Calculated properties

Calculations on Cd5Cu (space group P4/mmm, no. 123) (in the Au5Cu lattice) with PET-MAD-S 1.6 (machine-learned potential) yield a lowest zone-center optical phonon frequency (negative if imaginary) of 48.61 cm^-1. With DFT (PBEsol), we obtain for Hf2BTe (space group R-3m, no. 166) a lowest zone-center optical phonon frequency (negative if imaginary) of 115.8 cm^-1, a phonon-limited basal-plane resistivity at 300 K of 18.91 μΩ-cm, a phonon-induced electrical resistivity in the c direction at 300 K of 130.4 μΩ-cm, a λ of 0.395 and an electronic mean free path at T = 300 K of 6.517 nm. Calculations on LaCoGa5 (space group P4/mmm) with HSE06 hybrid DFT yield a lowest zone-center optical phonon frequency (negative if imaginary) of 62.56 cm^-1. Calculations on alpha-cristobalite GeO2 (biaxial ε_∥ = -1.5%, (100) plane) with DFT (PBEsol) yield a lowest zone-center optical phonon frequency (negative if imaginary) of 71.14 cm^-1, a mean electronic dielectric constant ε_∞ of 3.032 and a polarization-averaged long-wavelength refractive index of 1.741. Measurements on unstrained GeO2 (P42/mnm) find an electronic permittivity of 4.4 (along c). Measurements on unstrained GeO2 (quartz, P3121) find a refractive index of 1.735. Calculations on Pb5Se4Te (space group R-3m, no. 166) with DFT (PBEsol) yield a lowest zone-center optical phonon frequency (negative if imaginary) of 32.19 cm^-1. With r2SCAN meta-GGA, we obtain for WMoSn (space group I4/mmm) (+0.5% biaxial strain in the (001) plane) a lowest zone-center optical phonon frequency (negative if imaginary) of 65.34 cm^-1. Calculations on Sr2MgO2ClBr (space group I4mm) with r2SCAN meta-GGA yield a lowest zone-center optical phonon frequency (negative if imaginary) of 86.30 cm^-1, a mean electronic dielectric constant ε_∞ of 3.331, a polarization-averaged long-wavelength refractive index of 1.825 and a n_e − n_o of 0.033. Calculations on Mg3Hg4S5Se2 (space group R3m) with PET-OMAD-S (machine-learned potential) yield a lowest zone-center optical phonon frequency (negative if imaginary) of 14.50 cm^-1, a κ_l,avg (300 K) of 1.412 W/(m K), a basal-plane (⊥ c) lattice thermal conductivity at T = 300 K of 1.815 W/(m K), a κ_L,c(300 K) of 0.606 W/(m K) and an isotropic average of the lattice thermal conductivity tensor at 300 K in the absence of isotopic disorder of 1.432 W/(m K). Calculations on TaCu (space group P-6m2, no. 187) with HSE12s+SOC yield a lowest zone-center optical phonon frequency (negative if imaginary) of 101.3 cm^-1. With HSEsol, we obtain for CrIr3 (space group Pm-3m, no. 221) a lowest zone-center optical phonon frequency (negative if imaginary) of 138.9 cm^-1. Calculations on Cs2Ge2O3 (space group R-3m, no. 166) with r2SCAN meta-GGA yield a lowest zone-center optical phonon frequency (negative if imaginary) of -46.64 cm^-1, a mean electronic dielectric constant ε_∞ of 4.140 and a polarization-averaged long-wavelength refractive index of 2.035. With DFT-LDA, we obtain for alpha-GeTe (space group R3m, no. 160) a lowest zone-center optical phonon frequency (negative if imaginary) of 85.00 cm^-1. Calculations on InAl4P2N3 (space group R3m) with DFT (PBEsol) yield a lowest zone-center optical phonon frequency (negative if imaginary) of 56.71 cm^-1. Calculations on Li3Al (space group Fm-3m) with MACE-MPA-0 (machine-learned potential) yield a lowest zone-center optical phonon frequency (negative if imaginary) of 231.4 cm^-1. With r2SCAN meta-GGA, we obtain for CuAlGaS3Br (space group Cm, no. 8) a lowest zone-center optical phonon frequency (negative if imaginary) of 54.34 cm^-1, a mean electronic dielectric constant ε_∞ of 5.378 and a polarization-averaged long-wavelength refractive index of 2.319. Calculations on TaTi3C2 (space group Pm, no. 6) with DFT (PBEsol) yield a lowest zone-center optical phonon frequency (negative if imaginary) of 164.6 cm^-1, a λ of 0.478 and an electronic mean free path at T = 300 K of 4.135 nm. Calculations on CdZn3Se2Te2 (space group R3m, no. 160) (+1.5% [11-20] uniaxial strain) with r2SCAN meta-GGA yield a lowest zone-center optical phonon frequency (negative if imaginary) of 28.31 cm^-1. Calculations on Ba2Au4ZnGaIn2 (space group C222, no. 21) (biaxial ε_∥ = +2%, (001) plane) with DFT (PBEsol) yield a lowest zone-center optical phonon frequency (negative if imaginary) of 23.81 cm^-1. Calculations on Si3C (space group Imm2, no. 44) (biaxial ε_∥ = -4.5%, (001) plane) with CHGNet 0.3.0 (machine-learned potential) yield a lowest zone-center optical phonon frequency (negative if imaginary) of 51.46 cm^-1. Calculations on HfPtS2 (space group R-3m) with HSE06 hybrid DFT yield a lowest zone-center optical phonon frequency (negative if imaginary) of 56.86 cm^-1. Calculations on Rh8PdPt (space group P4/m, no. 83) with DFT (PBEsol) yield a lowest zone-center optical phonon frequency (negative if imaginary) of 133.9 cm^-1. Calculations on TaWGeSi3 (space group P4mm, no. 99) (biaxial ε_∥ = -1.6%, (100) plane) with PET-MAD-S 1.6 (machine-learned potential) yield a lowest zone-center optical phonon frequency (negative if imaginary) of 132.2 cm^-1. With SOGGA, we obtain for stannite Cu2HgSnTe4 a lowest zone-center optical phonon frequency (negative if imaginary) of 35.63 cm^-1. Calculations on BaLaGa2O6 (space group Fm-3m, no. 225) with DFT (PBEsol) yield a lowest zone-center optical phonon frequency (negative if imaginary) of -152.0 cm^-1. Calculations on Sn2S3Se (space group P-1, no. 2) (biaxially strained by +1.6% in the (100) plane, cell otherwise fixed) with CHGNet 0.3.0+D3(BJ) (machine-learned potential) yield a lowest zone-center optical phonon frequency (negative if imaginary) of 47.38 cm^-1. With r2SCAN meta-GGA, we obtain for Ti2Ni (space group I4/mcm) (on the lattice of Hf2Ni) a lowest zone-center optical phonon frequency (negative if imaginary) of 56.13 cm^-1. Calculations on In3PAsSb (space group Cm) with DFT (PBEsol) yield a lowest zone-center optical phonon frequency (negative if imaginary) of 43.86 cm^-1, a κ_l,avg (300 K) of 11.67 W/(m K) and an isotropic average of the lattice thermal conductivity tensor at 300 K in the absence of isotopic disorder of 11.70 W/(m K). With r2SCAN meta-GGA, we obtain for NaGaH4 (space group Cmcm, no. 63) a lowest zone-center optical phonon frequency (negative if imaginary) of 35.90 cm^-1, a mean electronic dielectric constant ε_∞ of 2.796 and a polarization-averaged long-wavelength refractive index of 1.672. With EAM (force field), we obtain for PtPd2 (space group Cmcm) a lowest zone-center optical phonon frequency (negative if imaginary) of 101.2 cm^-1. Calculations on VMo2W3 (space group P4/mmm, no. 123) with HSE06 hybrid DFT yield a lowest zone-center optical phonon frequency (negative if imaginary) of 91.26 cm^-1. Calculations on CuSc3N2S2 (space group P-4m2, no. 115) with DFT (PBEsol) yield a lowest zone-center optical phonon frequency (negative if imaginary) of 56.91 cm^-1. With r2SCAN meta-GGA, we obtain for hexagonal diamond Si (space group P6_3/mmc, no. 194) (+1% [0001] uniaxial strain) a lowest zone-center optical phonon frequency (negative if imaginary) of 113.6 cm^-1, a κ_l,avg (300 K) of 126.0 W/(m K), a basal-plane (⊥ c) lattice thermal conductivity at T = 300 K of 131.0 W/(m K), a κ_L,c(300 K) of 115.9 W/(m K) and an isotropic average of the lattice thermal conductivity tensor at 300 K in the absence of isotopic disorder of 134.3 W/(m K). As measured, unstrained Si (Fd-3m) has a thermal conductivity of 1.57 W/(cm K) (rounded guide value). As measured, unstrained Si (diamond cubic, Fd-3m) has a thermal conductivity of 150 W/(m K) (300 K). As measured, unstrained Si (diamond, Fd-3m) has a thermal conductivity of 156 W/(m K) (293 K).